We ran GGA-PBEsol on Rb2CaMgF6 (space group Fm-3m) (at 3 GPa) and found that its average volume per atom is 14.6 Å^3/atom.
When Ba2 Ca2 O1 P2 (space group I4/mmm) is calculated with GGA-PBEsol, the θ_D from elastic constants is 327.2 K.
When Mg1 O3 Zn2 (space group P-3m1) is calculated with LAK (remark: doubtful: it includes the strain energy of another functional's geometry), the formation energy from the elements is -2.10 eV/atom.
We ran HSE12s on Al5 As1 N4 (space group I-4m2) and found that its calculated energy band gap is 0.00 eV.
We ran MACE-MPA-0 (machine-learned potential) on Ag1 Ga3 Sc2 (space group P3m1) (cell parameters taken from Sc2CuGa3) (remark: without LO-TO splitting) and found that its ω_max(Γ) is 254 cm⁻¹.
We ran BEEF-vdW on Au1 K1 Na1 P1 (space group Ama2) and found that its formation energy from the elements is -0.46 eV/atom.
When C2 Ga1 P1 Zr4 (space group P-6m2) is calculated with PET-OMAD-S (machine-learned potential), the lowest Γ-point phonon frequency excluding acoustic modes (imaginary reported as negative) is 90.57 cm⁻¹.
When 2H-WSe2 (space group P63/mmc) (-1% uniaxial strain along [11-20]) is calculated with r2SCAN+D3(BJ), the cell parameter a is 3.296 Å, the unit cell dimension c is 13.10 Å, the D_calc is 9.269 g/cm^3, the mean nearest-neighbour distance is 2.525 Å, the distance from tungsten to the closest atom in its first coordination shell is 2.525 Å and the longest W–neighbour distance in the first coordination sphere is 2.533 Å. Experiment gives unstrained WSe2 (2H hexagonal, P63/mmc) a = 3.282, c = 12.96 Å (quoted from earlier work). Experiment gives unstrained WSe2 (hexagonal, P63/mmc) a density of 9 g/cm³.
We ran r²SCAN on Ga1 V1 Zr1 (space group P4/nmm) and found that its average volume per atom is 17.2 Å^3/atom.
We ran vdW-DF-cx on As1 In5 P1 Sb3 (space group R3m) (remark: doubtful: it includes the strain energy of another functional's geometry) and found that its formation energy from the elements is -0.07 eV/atom.
We ran BEEF-vdW on Sb4SSeTe4 (space group Pm) and found that its formation energy from the elements is -0.15 eV/atom.
When F6 Sr1 Th1 (space group R-3) is calculated with GGA-PBEsol, the ε_s is 5.1.
We ran QSGW on half-Heusler LiCdP and found that its calculated smallest direct gap is 1.636 eV. As measured, it has a band gap of 1.3 eV (half-Heusler).
We ran GGA-PBEsol on Hf1 P2 Si1 (space group Pm) and found that its lowest Γ-point phonon frequency excluding acoustic modes (imaginary reported as negative) is 130.9 cm⁻¹.
When Al7 As2 P4 Sb1 (space group R3m) is calculated with r²SCAN (remark: without LO-TO splitting), the ω_max(Γ) is 467 cm⁻¹.
We ran r²SCAN on Al1 Cu1 (space group Pm) and found that its mean Cu-site bond distance (CN = 12) is 2.646 Å.